Computed values

HSE06 predicts that a sheet of SnSb2Te4 (R-3m) (2 layers) has a CBM depth below vacuum of 4.30 eV.

LDA predicts that a two-dimensional structure of orthorhombic germanium selenide (3 layers thick) has a CBM depth below vacuum of 3.92 eV. Experimentally, GeSe (Pnma) has an electron affinity of 4.27 eV (ionisation energy less the band gap).

LDA gives the (001) surface of alpha-Sn (Fd-3m) (9.8 Å film, hydrogen-capped) a CBM depth below vacuum of 4.24 eV.

PBEsol predicts that the (10-10) surface of RbZnBr3 (P63/mmc) (6.4 Å film) has a CBM depth below vacuum of 2.24 eV.

r2SCAN+D3(BJ) gives an ilmenite-type potassium metaantimonate(10-11) slab (t_film = 13.6 Å) a CBM depth below vacuum of 1.81 eV.

r2SCAN gives a two-dimensional structure of 2H beta-gallium selenide (2 layers thick) a CBM depth below vacuum of 3.73 eV. Measurements on GaSe (phase not stated) find an electron affinity of 3.35 eV.

PBEsol gives a Mg5Se2Te3(1 0 0) slab (C2/m) (t_film = 13.7 Å) a CBM depth below vacuum of 4.14 eV.

LDA gives a SnGe2Se3(0 1 0) slab (Cm) (t_film = 6.0 Å) a CBM depth below vacuum of 4.29 eV.

rev-vdW-DF2 gives a two-dimensional structure of SiMoN2H4 (Amm2) (2 layers thick) a CBM depth below vacuum of 4.75 eV.

PBE predicts that a slab cut parallel to the (100) plane of zirconia (ca. 8 Å thick, outermost oxygen exchanged for selenium) has a CBM depth below vacuum of 4.64 eV.

r2SCAN+D3(BJ) predicts that the neutral point defect V(Cl) (site 1 of 2) in a sheet of Zr4N4Cl3Br (36-site supercell) has a CBM depth below vacuum of 4.46 eV.

HSEsol gives the (11-20) surface of In3PAs2 (P3m1) (4.3 Å film) a CBM depth below vacuum of 3.41 eV.

PBE gives a TeSe(1 0 0) slab (C2) (t_film = 11.0 Å) a CBM depth below vacuum of 4.69 eV.

r2SCAN predicts that an In2PAs(11-20) slab (R3m) (t_film = 4.3 Å) has a CBM depth below vacuum of 3.49 eV.

LDA gives a SiGe(0 0 1) slab (Pmma) (hydrogen-terminated film, 22.2 Å thick) a CBM depth below vacuum of 4.04 eV.

LDA predicts that a sheet of 3R-MoS2 (R3m) (2 layers) (remark: doubtful) has a CBM depth below vacuum of 4.32 eV. Experiment gives MoS2 (P63/mmc) an electron affinity of 4 eV.

r2SCAN+D3(BJ)-ATM predicts that a GeSnO4(0 0 1) slab (P21/c) (t_film = 10.3 Å) has a CBM depth below vacuum of 5.96 eV.

LDA predicts that the (11-20) surface of PbSnSTe (R3m) (4.3 Å film) has a CBM depth below vacuum of 3.82 eV.

PBE gives a Cd2SSe(11-20) slab (R-3m) (t_film = 4.0 Å) a CBM depth below vacuum of 4.30 eV.

HSE06@PBE gives an yttrium niobate(0 0 1) slab (P2/c) (t_film = 7.9 Å) a CBM depth below vacuum of 2.80 eV.

LDA gives a sheet of SnPtS4 (P2/m) (2 layers) a CBM depth below vacuum of 5.13 eV.

r2SCAN predicts that a Mg2ZnO3(11-20) slab (P-3m1) (t_film = 6.0 Å) has a CBM depth below vacuum of 3.08 eV.

BLYP predicts that the (100) surface of CuGaO2 (Pna21) (8.0 Å film) has a CBM depth below vacuum of 4.65 eV.

LDA predicts that the (10-10) surface of Sn3STe2 (P-3m1) (15.0 Å film) has a CBM depth below vacuum of 4.39 eV.